{"formula": "Ag₅IO₆ (silver orthoperiodate)", "sg": "No. 167", "xc": "revPBE+D3", "formation energy [eV/atom]": -0.10}
{"formula": "perovskite barium stannate", "xc": "PBE0", "elastic constant C33 [GPa]": 295, "elastic constant C44 [GPa]": 104, "elastic constant C66 [GPa]": 104}
{"formula": "LiBaF₃ (lithium barium fluoride)", "sg": "No. 221", "xc": "HSEsol", "volume [Å³/atom]": 12.2}
{"formula": "tellurobismuthite (bismuth telluride)", "xc": "OFR2", "volume [Å³/atom]": 34.9, "measured": "volume = 33.95 Å³/atom (diffraction)"}
{"formula": "NH4Cl", "sg": "P-43m", "xc": "optB86b-vdW", "formation energy [eV/atom]": -0.65, "measured": "NH4Cl (sal ammoniac, Pm-3m): formation enthalpy = -75.15 kcal/mol"}
{"formula": "pyrochlore Sn₂Ta₂O₇", "xc": "HSE06, corrected for spin-orbit coupling", "calculated least direct gap [eV]": 2.33}
{"formula": "TmZn", "sg": "Pm-3m", "xc": "HSE06+D3", "isotropic shear modulus [GPa]": 46.6, "isotropic Young's modulus [GPa]": 116, "isotropic Poisson's ratio": 0.243, "elastic constant C11 [GPa]": 112, "elastic constant C12 [GPa]": 56.9, "elastic constant C13 [GPa]": 56.9, "measured": "shear modulus = 38.1 GPa (single crystal, 300 K, Hill average of measured single-crystal elastic constants), Young's modulus = 97 GPa (single crystal, 300 K, Hill average of measured single-crystal elastic constants), Poisson's ratio = 0.27 (single crystal, 300 K, Hill average of measured single-crystal elastic constants), C11 = 103.03 GPa (300 K), C12 = 55.2 GPa (at 300 K)"}
{"formula": "diopside (calcium magnesium metasilicate)", "sg": "No. 15", "xc": "PBE0", "remark": "of the electrons alone, at long wavelengths", "refractive index": 1.66, "birefringence": 0.0328, "measured": "refractive index = 1.695 (powder, white light), size of the birefringence = 0.031 (diopside, at 589 nm)"}
{"formula": "rock-salt HfN", "sg": "Fm-3m", "xc": "r2SCAN+rVV10", "lattice constant a [Å]": 4.515, "measured": "a = 4.52 Å (experimental value quoted from Structure Reports)"}
{"formula": "monoclinic nickel tungstate", "xc": "vdW-DF2", "remark": "without LO-TO splitting", "highest zone-center phonon [cm-1]": 800, "measured": "highest zone-centre phonon = 890 cm⁻¹ (wolframite, monoclinic P2/c, powder, Raman spectroscopy)"}
{"formula": "scheelite zirconium germanate", "xc": "r2SCAN+D3", "elastic constant C33 [GPa]": 331, "elastic constant C44 [GPa]": 81.9, "elastic constant C66 [GPa]": 108}
{"formula": "TiFe", "sg": "Pm-3m", "xc": "BEEF-vdW", "isotropic shear modulus [GPa]": 100, "isotropic Young's modulus [GPa]": 256, "isotropic Poisson's ratio": 0.276, "elastic constant C11 [GPa]": 380, "elastic constant C12 [GPa]": 95.2, "elastic constant C13 [GPa]": 95.2, "measured": "C11 = 310 GPa (B2 (CsCl type), ultrasonic resonance and velocity), C12 = 86 GPa (B2 (CsCl type), ultrasonic resonance and velocity)"}
{"formula": "α-magnesium antimonide", "xc": "BEEF-vdW", "lattice constant a [Å]": 4.619, "lattice constant c [Å]": 7.337, "measured": "a = 4.568, c = 7.229 Å (α)"}
{"formula": "normal spinel magnesium aluminate", "xc": "HSEsol", "electronic permittivity": 2.88, "measured": "electronic permittivity = 2.77 (300 K, infrared reflectance)"}
{"formula": "RbSb", "sg": "No. 19", "case": "geometry optimized at the r²SCAN+rVV10 level", "xc": "HSE06 with spin-orbit coupling", "calculated least direct gap [eV]": 1.08, "measured": "band gap = 0.88 eV"}
{"formula": "alpha-beryllium bromide", "xc": "PBE+D3", "volume [Å³/atom]": 26.4, "measured": "volume = 26.77 Å³/atom (diffraction)"}